Computed values

## CsNa2P [No. 225]
QSGW results
calculated bandgap: 2.4 eV

## Zr3TiHf2Ge4 [Amm2]
HISS+SOC results
DOS near EF (about ±0.2 eV): 0.517 states/eV per atom

## NiAg [No. 51], magnetic moments reversed on every other (010) plane
PBEsol+SOC results
remark: doubtful
calculated bandgap: 0.0 eV

## Pb2SnHgTe4 [No. 10]
r2SCAN results
DOS near EF (about ±0.2 eV): 0.220 states/eV per atom

## CuMnO2 [No. 2], [100] axis strained by +2%, remaining dimensions unchanged
PBEsol results
electron band mass: 0.93 m_0

## SrAg2GeS4 [No. 31], +1.5% biaxial strain parallel to (100)
HSE06 results
calculated Eg^dir: 2.699 eV
elastic strain energy: 0.677 meV per atom
average in-plane stress (tensile positive): 0.363 GPa

## Ba2CoAuN [P4/mmm], +1% biaxial strain in the (001) plane
MGGAC results
DOS near EF (about ±0.2 eV): 0.460 states/eV per atom

## SrCoIn [No. 62]
OFR2 results
calculated bandgap: 0.0 eV

## C3H20N4S10 [No. 42], pressurized to 1.5 GPa
MACE-MPA-0+D3(BJ) (machine-learned potential) results
frequency of the lowest Γ-point optical mode (negative values denote imaginary frequencies): 42.32 1/cm

## Y2MnZrS6 [No. 146], -1.6% biaxial strain parallel to (10-10)
PBEsol results
highest spin moment of any atom: 4.132 μ_B
elastic strain energy: 3.125 meV per atom
average in-plane stress (tensile positive): -1.359 GPa

## Ge3SiC4 [No. 6]
HSE06 results
DOS near EF (about ±0.2 eV): 0.155 states/eV per atom

## Sc4O [No. 64]
PBEsol results
DOS near EF (about ±0.2 eV): 1.587 states/eV per atom

## Mo2IrO6 [No. 164]
r2SCAN results
remark: not the ground state
E_form: -1.4 eV/atom

## BiOI, 2D form, biaxially strained in plane by +1.5%
r2SCAN results
valence band maximum below the vacuum level: 6.7 eV

## WReS4 [P-3m1]
HSEsol results
calculated bandgap: 0.0 eV

## EuCu4Al8 [No. 139]
PBE+U results
magnetic moment per atom: 0.5 μB per atom

## Ti3Si4C7 [No. 160], (0001) in-plane biaxial strain of +2.4%, no out-of-plane cell relaxation
HLE16 results
calculated bandgap: 1.3 eV

## MoOs3 [No. 59], (100) in-plane biaxial strain of +1.5%, no out-of-plane cell relaxation
OFR2 results
DOS near EF (about ±0.2 eV): 0.803 states/eV per atom

## Ta2Nb2SiC2 [No. 160]
vdW-DF2 results
DOS near EF (about ±0.2 eV): 0.613 states/eV per atom

## monoclinic TaTe2 [No. 12]
rev-vdW-DF2 results
atomic volume: 26 Å3/atom
expt.: volume 26.32 Å³/atom (diffraction)

## CdCoF5 [Immm], spins alternating (001) planes
HSE06 results
density: 4.384 g/cm^3
avg. NN distance rNN: 1.931 Å

## Ba3HfMn2O9 [P-3m1]
PBEsol results
remark: doubtful
electron band mass: 0.59 m_0

## LiTaO3 [R-3c]
GW (G0W0 from PBE) results
calculated bandgap: 4.7 eV
expt.: LiTaO3 (R3c): band gap 4.7 eV

## Bi2O2Te [I4/mmm], +0.8% biaxial strain in the (100) plane
HSE06 results
remark: doubtful
calculated Eg^dir: 1.605 eV